Formula	Space group	System	Functional	Remark	Result	expt.
ordered Sn$_{0.5}$Ge$_{0.5}$As	I$\bar{4}$2d	-	PBEsol	without LO-TO splitting	highest Γ-point phonon frequency 248 cm^-1	-
K$_{2}$O$_{8}$PbSe$_{2}$	R$\bar{3}$m	-	PBEsol+D3	-	average volume per atom 15.0 Å³ per atom	-
InRh$_{3}$	I4/mmm	constrained to the Pd$_{3}$In lattice	r2SCAN	-	phonon-limited basal-plane resistivity at 300 K 54.59 μΩ·cm; 300 K lattice-scattering resistivity along c 90.08 μΩ·cm; λ$_{e}$-ph 0.308; average distance an electron travels between collisions at 300 K 4.440 nm	-
AlPdYZn$_{2}$	Imm2	-	HSE06	-	lowest zone-center optical phonon frequency (negative if imaginary) 99.96 cm^-1	-
Cu2HgSnSeS2Te	Cm	-	PET-MAD-S 1.6 (machine-learned potential)	-	formation enthalpy -0.31 eV atom⁻¹	-
InK$_{3}$Nb$_{2}$O$_{8}$	P$\bar{3}$m1	-	r²SCAN+D3(BJ)-ATM	-	m$_{e}$* 1.02 m_0	-
AgCaCoH6	F-43m	-	LDA	without LO-TO splitting	highest Γ-point phonon frequency 1865 cm^-1	-
Al$_{2}$ScSr	Amm2	-	HSE06	-	calculated E$_{gap}$ 0.00 eV	-
half-Heusler ZrNiGe	F-43m	-	PBEsol	-	m$_{e}$* 0.64 m_0	-
MoPtZn	P4mm	-	HSE06	-	formation enthalpy -0.22 eV atom⁻¹	-
CSi$_{3}$	Imm2	(001) biaxial strain, ε = -3%	r2SCAN	-	lowest zone-center optical phonon frequency (negative if imaginary) 75.41 cm^-1	-
AsGeMgP	I2$_{1}$2$_{1}$2$_{1}$	constrained to the MgSnPAs lattice	r2SCAN	doubtful	static dielectric constant κ 13.1	-
AuF$_{2}$	Cmce	-	HISS	-	average DOS within approximately ±0.2 eV of the Fermi level 0.318 states/eV per atom	-
Rh2AgIn	P4/mmm	-	r²SCAN+SOC	-	average DOS within approximately ±0.2 eV of the Fermi level 0.919 states/eV per atom; average band velocity magnitude at E$_{F}$ 3.588 10⁵ m/s	-
BaSrF2	R-3m	+3% biaxial strain in the (0001) plane, other dimensions held	HSE06	-	energy difference ΔE with respect to the unstrained lattice 12.08 meV atom⁻¹; average in-plane stress (σ$_{xx}$ + σ$_{yy}$)/2 (tensile > 0) 2.091 GPa	-
Bi$_{6}$Ca$_{4}$O$_{13}$	Amm2	P = 15 GPa	r2SCAN	-	calculated E$_{gap}$ 2.09 eV	Bi6Ca4O13 (Amm2) at ambient pressure: band gap = 2.82 eV (powder, diffuse reflectance)